Calculated properties

LiNiSnO₄ (lithium nickel tin oxide) (Imma) was studied in PBE+U, where its volume per atom equals 11.4 Å3/atom. intermetallic Pd₃Cu (Pmmm) was studied in PET-OMat-S (machine-learned potential), where its volume per atom equals 14.5 Å3/atom. Zr₂NbN₃ (zirconium niobium nitride) (P3̄m1) was studied in DFT (PBEsol), where its volume per atom equals 11.3 Å3/atom. ordered RuGe₀.₇₅Si₀.₂₅ (R3) was studied in LAK, where its volume per atom equals 14.5 Å3/atom. Within DFT (PBEsol), SnPtS₄ (tin platinum sulfide) (Imma) is found to have a volume per atom of 21.9 Å3/atom. Within PET-OMat-S (machine-learned potential), intermetallic RhCu₃ (Cmme) (at 2 GPa) is found to have a volume per atom of 12.5 Å3/atom. Within Stillinger-Weber (force field), HgZn₅S₆ (mercury zinc sulfide) (P3m1) is found to have a volume per atom of 20.6 Å3/atom. Within DFT (PBEsol), ordered Mg₀.₆Zn₀.₄O (R3̄m) (+3% uniaxial strain along [0001]) is found to have a volume per atom of 9.7 Å3/atom. SnBi₂Se₂S (Imm2) was studied in PET-OMat-S (machine-learned potential), where its volume per atom equals 27.1 Å3/atom. WMoS₂Se₂ (Cm) was studied in GFN1-xTB (tight binding) (remark: doubtful: it relaxed to a cell whose proportions differ from the given one's by over 8%), where its volume per atom equals 17.9 Å3/atom. Within DFT (PBEsol), intermetallic Ni₂In₃ (P3̄m1) (at 6 GPa) is found to have a volume per atom of 16.5 Å3/atom. Measurements on Ni2In3 (P-3m1) at ambient pressure find a volume of 17.65 Å³/atom (diffraction). Al4As3Sb (Pmm2) (-0.8% biaxial strain in the (100) plane) was studied in GFN1-xTB (tight binding), where its volume per atom equals 22.3 Å3/atom. Within DFT-LDA, ordered Sn₀.₂₅Ge₀.₇₅ (P4̄m2) (+1% uniaxial strain along [110]) is found to have a volume per atom of 25.0 Å3/atom. Within PET-MAD-S 1.6 (machine-learned potential), NbCr₂Si₆ (niobium chromium silicide) (C222) is found to have a volume per atom of 12.7 Å3/atom. VWS₂Se₂ (P3m1) was studied in DFT-LDA (remark: doubtful), where its volume per atom equals 17.6 Å3/atom. B2 IrAl (Pm3̄m) was studied in DFT (PBEsol), where its volume per atom equals 13.4 Å3/atom.